At the PBEsol level, triclinic Al2In2Li4Se3S5 in P1 shows a theoretical minimum vertical band gap of 2.524 eV.

According to HSE06, monoclinic CdCu2SiS3Se in Cm has a theoretical minimum vertical band gap of 2.117 eV.

At the rMGGAC level, rhombohedral B2AsBi in R3m (+2% uniaxial strain along [11-20]) shows a theoretical minimum vertical band gap of 0.489 eV.

At the LMBJ level, alpha-B in R-3m (+2.4% biaxial strain in the (11-20) plane, other dimensions held) shows a theoretical minimum vertical band gap of 2.162 eV. As measured, B (amorphous) has a smallest direct gap of 1.38 eV (film, from spectral dependence of imaginary permittivity, optical constants).

According to MS2, Sn2GeSiO8 in I-4 has a theoretical minimum vertical band gap of 2.084 eV.

At the HSE06 level, monoclinic gallium antimonate (GaSbO4) in C2/m shows a theoretical minimum vertical band gap of 3.334 eV.

At the rVV10 level, monoclinic C7H3F2N in P21/m (at 4 GPa) shows a theoretical minimum vertical band gap of 2.968 eV.

At the HSEsol level, trigonal AlAgBaF6 in P312 (at 1.5 GPa) shows a theoretical minimum vertical band gap of 4.978 eV and a median of the energy distribution of optical transitions of 16.47 eV.

At the GW (G₀W₀@PBE) level, tetragonal barium titanate in P4mm (-2.4% uniaxial strain along [110]) shows a theoretical minimum vertical band gap of 3.736 eV. When unstrained BaTiO3 (P4mm) is measured, the smallest direct gap is 3.05 eV (298 K, optical absorption).

At the r²SCAN0 level, tetragonal ScBaGeF in P4/nmm shows a theoretical minimum vertical band gap of 2.253 eV.

At the rVV10 level, n-butane (C4H10) (at 2 GPa) shows a theoretical minimum vertical band gap of 7.253 eV.

According to HSE06, tetragonal HfLi2BaSe4 in I-42m has a theoretical minimum vertical band gap of 3.460 eV.

At the GFN1-xTB (tight binding) level, Ge2Si11C in Imm2 (at 3 GPa) shows a theoretical minimum vertical band gap of 0.221 eV.

According to rSCAN, α-quartz SiO2 in P3221 has a theoretical minimum vertical band gap of 6.628 eV. Experimentally, SiO2 (P42/mnm) has an optical gap of 8.75 eV (single crystal, 290 K, optical absorption threshold).

According to vdW-DF3-opt1, W2MoSe6 in P-6m2 (-0.75% biaxial strain in the (0001) plane) has a theoretical minimum vertical band gap of 1.436 eV.

According to HSE06, Al4PAs3 in Amm2 (on the lattice of Ga4PAs3) has a theoretical minimum vertical band gap of 2.189 eV.